Computed values

trigonal ordered Ga₀.₅Al₀.₅N (space group P3m1) / PBE+D2 / mean electronic relative permittivity 5.085 / long-wavelength refractive index (mean over directions) 2.255 / birefringence (extraordinary less ordinary index) 0.035 [experimental value: Ga0.5Al0.5N (alloy, P63mc): electronic permittivity 4.4 (film, in the basal plane, infrared ellipsometry)]
tausonite (strontium titanate), +2% biaxial strain in the (001) plane / DFT-PBE / mean electronic relative permittivity 6.288 [experimental value: unstrained SrTiO3 (Pm-3m): electronic permittivity 6.1 (refractive index squared)]
HfZrO4 (space group Cmmm), +1.6% uniaxial strain along [001] / DFT-PBE / mean electronic relative permittivity 4.818 / long-wavelength refractive index (mean over directions) 2.195
wurtzite boron nitride / DFT-PBE / mean electronic relative permittivity 4.543 [experimental value: BN (cubic): electronic permittivity 4.5 (polycrystal, 298 K, hot-pressed compact of crystallites, infrared reflectivity oscillator analysis)]
orthorhombic BAl₂PAs₂ (space group Imm2) / DFT-PBE (remark: doubtful) / mean electronic relative permittivity 10.36 / long-wavelength refractive index (mean over directions) 3.219
Zn2SnO4 (space group Pbam) / DFT-PBE (remark: doubtful) / mean electronic relative permittivity 5.082 / long-wavelength refractive index (mean over directions) 2.254 [experimental value: Zn2SnO4 (Fd-3m): electronic permittivity 4.06 (film, optical reflectance), refractive index 2]
cubic VCoSi (space group F-43m), +2% biaxial strain in the (001) plane / DFT-PBEsol (remark: doubtful) / mean electronic relative permittivity 28.31 / long-wavelength refractive index (mean over directions) 5.321
rhombohedral sodium tantalate (space group R3c) / DFT-PBEsol / mean electronic relative permittivity 5.162 / long-wavelength refractive index (mean over directions) 2.272 / birefringence (extraordinary less ordinary index) 0.007
trigonal ordered In₀.₅Ga₀.₅S₀.₂₅Se₀.₇₅ (space group P3m1) / PBE+D3(BJ) (remark: doubtful) / mean electronic relative permittivity 7.931
tetragonal ordered Ga₀.₅Al₀.₅P₀.₂₅As₀.₇₅ (space group P-4m2), +1% biaxial strain in the (001) plane, other dimensions held / DFT-PBEsol (remark: doubtful) / mean electronic relative permittivity 11.13 / long-wavelength refractive index (mean over directions) 3.336
AlGa2P3 (space group I-4m2), +3% biaxial strain in the (001) plane / DFT-PBEsol (remark: doubtful) / mean electronic relative permittivity 10.12 / long-wavelength refractive index (mean over directions) 3.181
tetragonal ordered MgHf₀.₅Ti₀.₅O₃ (space group P4/mmm) / DFT-PBEsol (remark: doubtful) / mean electronic relative permittivity 5.579 / long-wavelength refractive index (mean over directions) 2.362
beta-quartz silica / PBE+D3(BJ) / mean electronic relative permittivity 2.360 [experimental value: SiO2 (amorphous): electronic permittivity 2.25]
orthorhombic ordered GaP₀.₇₅As₀.₂₅ (space group Amm2), +2.25% uniaxial strain along [100] / DFT-PBEsol (remark: doubtful) / mean electronic relative permittivity 11.45 / long-wavelength refractive index (mean over directions) 3.384
Hg2ZnSe3 (space group C2) / r2SCAN+D3(BJ) / mean electronic relative permittivity 7.678 / long-wavelength refractive index (mean over directions) 2.771
Sr2PbTiO6 (space group P4/mmm) / DFT-PBEsol (remark: doubtful) / mean electronic relative permittivity 5.823
trigonal selenium, +1% biaxial strain in the (0001) plane / PBE+D3(BJ) (remark: doubtful) / mean electronic relative permittivity 20.18 / long-wavelength refractive index (mean over directions) 4.492 [experimental value: unstrained Se (P3121): electronic permittivity 8 (in the basal plane, 298 K, crystalline); unstrained Se (trigonal, P3121): refractive index 2.78 (at 10000 nm, in the basal plane, constant over 9-23 um)]
SnSi3C4 (space group Amm2) / DFT-PBEsol (remark: doubtful) / mean electronic relative permittivity 7.846
tetragonal zirconium silicate (space group I-4m2) / DFT-PBEsol / mean electronic relative permittivity 4.152 [experimental value: ZrSiO4 (phase not stated): electronic permittivity 3.8 (refractive index squared)]
Al3SbAs2 (space group P3m1) / DFT-PBEsol (remark: doubtful) / mean electronic relative permittivity 10.69 / long-wavelength refractive index (mean over directions) 3.270
Mg4SeTe3 (space group P3m1) / DFT (LDA) / mean electronic relative permittivity 5.471
tetragonal ordered Ge₀.₅Sn₀.₅O₂ (space group P-4m2) / DFT-PBEsol (remark: doubtful) / mean electronic relative permittivity 6.007
orthorhombic hafnium germanate (space group Cmmm) / DFT-PBEsol / mean electronic relative permittivity 4.686 / long-wavelength refractive index (mean over directions) 2.165
monoclinic YAlN₂ (space group C2/m) / DFT-r2SCAN (remark: doubtful) / mean electronic relative permittivity 6.863 / long-wavelength refractive index (mean over directions) 2.620
vacancy-ordered double perovskite rubidium hexachlorozirconate / DFT-PBE / mean electronic relative permittivity 2.782 / long-wavelength refractive index (mean over directions) 1.668 / birefringence (extraordinary less ordinary index) 0.000
rock-salt BaO (space group Fm-3m) / DFT (LDA) / mean electronic relative permittivity 4.391 / long-wavelength refractive index (mean over directions) 2.095 / birefringence (extraordinary less ordinary index) 0.000 [experimental value: electronic permittivity 3.83 (rocksalt), refractive index 1.9 (300 K, over 400-700 nm)]
wurtzite SnC (space group P63mc), +1.5% biaxial strain in the (0001) plane, other dimensions held / DFT-PBE (remark: doubtful) / mean electronic relative permittivity 11.12
cubic titanium dioxide (space group Fd-3m) / DFT-PBE / mean electronic relative permittivity 3.172 / long-wavelength refractive index (mean over directions) 1.781 / birefringence (extraordinary less ordinary index) 0.000 [experimental value: TiO2 (phase not stated): refractive index 2.7, size of the birefringence 0.287 (single crystal); TiO2 (rutile, P42/mnm): electronic permittivity 7.37 (weighted mean over directions)]
β-germanium nitride (space group P6₃/m), started as P63/m / DFT-r2SCAN / mean electronic relative permittivity 4.806
hexagonal CaFCl (space group P6₃/mmc) / RPBE / mean electronic relative permittivity 2.871 / long-wavelength refractive index (mean over directions) 1.694 / birefringence (extraordinary less ordinary index) -0.016 [experimental value: CaFCl (P4/nmm): refractive index 1.635 (at 589 nm, along c)]
rhombohedral Cu₃TeS₃Cl (space group R3m) / DFT-PBE (remark: doubtful) / mean electronic relative permittivity 10.28 / long-wavelength refractive index (mean over directions) 3.207
cubic silver chloride (space group Pm-3m) / DFT-PBE / mean electronic relative permittivity 5.772 / long-wavelength refractive index (mean over directions) 2.403 / birefringence (extraordinary less ordinary index) 0.000 [experimental value: AgCl (Fm-3m): refractive index 1.9803 (at 10000 nm, 297.05 K); AgCl (phase not stated): electronic permittivity 4 (from n squared)]